Computed values

formula, symmetry, case, measured, theory, remark, result
W2IrCo5, "Amm2, #38", on the lattice of Ta2IrCo5, -, PBEsol, -, mean density of states in a window of roughly ±0.2 eV centred on EF 0.737 states/eV per atom; spin polarization near the Fermi level -2.20 %; largest single-site spin moment (m_max) 0.615 μ_B
3C-SiC, -, "+2% biaxial strain in the (111) plane, other dimensions held", "unstrained SiC (cubic, F-43m): smallest direct gap 6.0 eV (300 K)", GFN1-xTB (tight binding), -, calculated Eg (direct) 3.712 eV
Cu3GeSe4, -, freestanding sheet, -, PBE, -, formation energy 0.05 eV per atom
ZrTiO4, "Pc, #7", -, -, PBEsol, -, volume per atom 10.9 Å3/atom
TiSe2, P-3m1, on the lattice of SnSe2, -, LDA, -, bulk modulus B0 13 GPa
Bi2SeTe2, -, sheet, -, PET-MAD-S 1.6 (machine-learned potential), -, softest optical mode frequency at q = 0 (negative if unstable) 37.63 cm^-1
NiAs-type CrSb, -, at 15 GPa, CrSb (P63/mmc) at ambient pressure: volume 19.88 Å³/atom (diffraction), PBE, -, volume per atom 18.2 Å3/atom
SnSi7, "P-43m, #215", +0.5% biaxial strain in the (001) plane, -, PET-OMAD-S (machine-learned potential), without LO-TO splitting, highest phonon wavenumber at q = 0 (without LO–TO splitting) 474 cm^-1
Ti3GeO8, Cm, +3% biaxial strain in the (100) plane, -, PBEsol, -, calculated band-gap energy 2.21 eV
Cs3Bi, Fm-3m, -, -, LDA, -, Hill-averaged Poisson ratio 0.301
CaGaAlTe4, I222, -, -, PBE, -, volume per atom 32.0 Å3/atom
In3SbP2, "I-4m2, #119", -1.5% biaxial strain in the (110) plane, -, WC, -, ΔE vs. the undeformed cell 2.851 meV/atom; direction-averaged in-plane stress σip (positive for tension) -1.130 GPa
MgGeN2, "R-3m, #166", -, -, PBEsol, -, volume per atom 9.5 Å3/atom
WMo3Te8, Imm2, -, -, optB88-vdW, -, volume per atom 27.2 Å3/atom
W3TiSSe7, "P3m1, #156", -, -, PBE+D3(BJ), -, mean density of states in a window of roughly ±0.4 eV centred on EF 0.186 states/eV per atom
MnCr2O4, I41md, -, -, PBE, -, conduction-band effective mass 1.13 m₀
GeSiC, "Imm2, #44", +1% biaxial strain in the (001) plane, -, GFN1-xTB (tight binding), -, ΔE vs. the undeformed cell 1.853 meV/atom; direction-averaged in-plane stress σip (positive for tension) 2.002 GPa
Co3ZnF8, "P2/m, #10", "+3% uniaxial strain along [010], other dimensions held", -, PBEsol, -, largest single-site spin moment (m_max) 2.632 μ_B
Ba3CaCo2O6, "Cm, #8", -, -, r2SCAN, -, largest single-site spin moment (m_max) 2.500 μ_B
Sr2HfNbO6, "I4/m, #87", -2.25% biaxial strain in the (100) plane, -, PET-OMat-S (machine-learned potential), -, volume per atom 13.4 Å3/atom
CuY2SnS6, "P-6m2, #187", -, -, PET-OMat-S (machine-learned potential), -, softest optical mode frequency at q = 0 (negative if unstable) -78.55 cm^-1
MgO, Pm-3n, -, "MgO (rock-salt, Fm-3m): band gap 7.8 eV (approximate)", GW (G0W0 from PBE), -, calculated band-gap energy 5.42 eV
Hf4CrN5, "I4/m, #87", -1% biaxial strain in the (001) plane, -, PBEsol, -, cell parameter a 6.916 Å; unit-cell edge length c 4.476 Å; ρ 12.97 g cm⁻³; mean nearest-neighbour distance 2.157 Å; shortest Hf nearest-neighbour distance 2.152 Å; distance from hafnium to the furthest atom in its first coordination sphere 2.252 Å
WMoSe4, -, "freestanding sheet, +1.5% uniaxial strain in its plane, at right angles to a shortest lattice vector", -, Stillinger-Weber (force field), -, softest optical mode frequency at q = 0 (negative if unstable) 120.7 cm^-1
ZrTa7Si8, "Pmmm, #47", -, -, MACE-MPA-0 (machine-learned potential), -, softest optical mode frequency at q = 0 (negative if unstable) -76.97 cm^-1
Ti5NbN6, "C2/m, #12", -, -, PBE, -, mean density of states in a window of roughly ±0.4 eV centred on EF 0.415 states/eV per atom
SnSSe, "P-3m1, #164", -, -, LDA, -, conduction-band effective mass 0.30 m₀
ZrSn3S8, -, "freestanding sheet, +1.2% biaxial strain in its plane", -, rSCAN, -, conduction-band effective mass 0.39 m₀
Mn2ZrTiO6, "R3, #146", -0.75% biaxial strain in the (0001) plane, -, PBE, -, magnetic moment per atom 0.00 μ_B/atom
TaNb2SbO10, P4mm, -, -, PBEsol, -, orientationally averaged effective hole mass (harmonic average) 1.490 m₀
spinel Si3N4, -, at 4 GPa, -, LDA, doubtful: it includes the strain energy of another functional's geometry, enthalpy relative to the I-43d phase -38.54 meV/atom
K2MoCl3Br3, R3m, -1.5% uniaxial strain along [0001], -, PBE, -, volume per atom 30.4 Å3/atom